We ran HSE on ZnAgCaSi₂ [No. 119] (-1.5% isotropic strain within the (001) plane) and found that its average volume per atom is 18.2 Å³ per atom.
We ran HSEsol on Cd8S3Se5 [R3m] and found that its average volume per atom is 26.6 Å³ per atom.
When BaMgF4 [Cmcm] is calculated with GGA-PBEsol, the average volume per atom is 14.2 Å³ per atom. When BaMgF4 (Cmc21) is measured, the volume is 14.43 Å³/atom (10 K, diffraction).
We ran SevenNet-0+D3(BJ) (machine-learned potential) on LiIn4F5 [I4/m] and found that its average volume per atom is 16.4 Å³ per atom.
We ran GFN1-xTB (tight binding) on SnGe [Pmna] and found that its average volume per atom is 28.3 Å³ per atom.
When wurtzite CdS [P63mc] is calculated with r²SCAN, the average volume per atom is 25.4 Å³ per atom. Experimentally, it has a volume of 25.12 Å³/atom (diffraction).
We ran GGA-PBEsol on In₅N₂PAs₂ [No. 160] (+1.6% isotropic strain within the (0001) plane) and found that its average volume per atom is 22.5 Å³ per atom.
We ran OFR2 on NbTaHf₂C₄ [No. 10] and found that its average volume per atom is 11.7 Å³ per atom.
When Zn₂PdZr₃ [No. 99] is calculated with LDA, the average volume per atom is 17.5 Å³ per atom.
We ran SevenNet-l3i5 (machine-learned potential) on L12 TiPd3 [Pm-3m] (+0.75% biaxial strain in the (111) plane) and found that its average volume per atom is 15.3 Å³ per atom. Experiment gives unstrained TiPd3 (Pm-3m) a volume of 13.94 Å³/atom (diffraction).
When CoNiTa₄ [No. 97] is calculated with optB88-vdW, the average volume per atom is 15.6 Å³ per atom.
We ran GGA-PBEsol on CdMg₃Se₄ [No. 166] and found that its average volume per atom is 20.8 Å³ per atom.
We ran SevenNet-l3i5 (machine-learned potential) on Mo₄TaNb [No. 35] and found that its average volume per atom is 16.6 Å³ per atom.
We ran GAM on HgCdSTe [No. 25] and found that its average volume per atom is 32.9 Å³ per atom.
When AgScSeTe [No. 166] (external pressure of 1 GPa) is calculated with r2SCAN+SOC, the average volume per atom is 24.5 Å³ per atom.
We ran rigid-ion Morse (force field) on rock-salt strontia (-0.8% uniaxial deformation along [111]) and found that its average volume per atom is 17.0 Å³ per atom. Experiment gives unstrained SrO (Fm-3m) a volume of 17.01 Å³/atom (diffraction).
When AlIn₄PN₄ [No. 44] is calculated with GGA-PBEsol, the average volume per atom is 16.1 Å³ per atom.
We ran GGA-PBEsol on CaSn2 [Fd-3m] and found that its average volume per atom is 28.0 Å³ per atom.
When Pt₅Ru [No. 65] is calculated with SOGGA11, the average volume per atom is 14.9 Å³ per atom.
When WMo2Pt [P42/mmc] is calculated with r²SCAN, the average volume per atom is 15.5 Å³ per atom.
When Zr₂CSb [No. 194] is calculated with CHGNet 0.3.0 (machine-learned potential), the average volume per atom is 18.3 Å³ per atom.
We ran SevenNet-l3i5 (machine-learned potential) on CuAu₂Pt₃ [No. 164] (-1% uniaxial deformation along [1-100]) and found that its average volume per atom is 15.8 Å³ per atom.
We ran GGA-PBEsol on InYSSe [No. 160] and found that its average volume per atom is 26.1 Å³ per atom.
We ran LDA on HgCd₄Se₅ [No. 160] (external pressure of 8 GPa) and found that its average volume per atom is 24.8 Å³ per atom.
We ran GGA-PBEsol on CdMgTe₂ [No. 115] (external pressure of 1.5 GPa) and found that its average volume per atom is 32.6 Å³ per atom.
We ran PET-OMat-S (machine-learned potential) on WSnO4 [Pnna] (+1.5% biaxial strain in the (001) plane) and found that its average volume per atom is 14.5 Å³ per atom. As measured, unstrained WSnO4 (Pnna) has a volume of 13.65 Å³/atom (diffraction).
We ran r2SCAN+D3(BJ)-ATM+SOC on xenon (Xe) [No. 223] and found that its average volume per atom is 65.8 Å³ per atom.
We ran r²SCAN on CuNiZrSi₂ [No. 119] and found that its average volume per atom is 13.9 Å³ per atom.
When cesium lead tribromide (CsPbBr₃) [No. 63] (+3.6% isotropic strain within the (010) plane) is calculated with GGA-PBEsol, the average volume per atom is 37.5 Å³ per atom. In experiments on unstrained CsPbBr3 (Pnma), the volume is 39.66 Å³/atom (293 K, diffraction).
We ran LDA on Cu₃In [No. 187] and found that its average volume per atom is 13.7 Å³ per atom.
We ran SOGGA on CuBa₂ [No. 164] and found that its average volume per atom is 44.4 Å³ per atom.
When YV2Ga2 [I4/mmm] (at 10 GPa) is calculated with AM05, the average volume per atom is 15.8 Å³ per atom.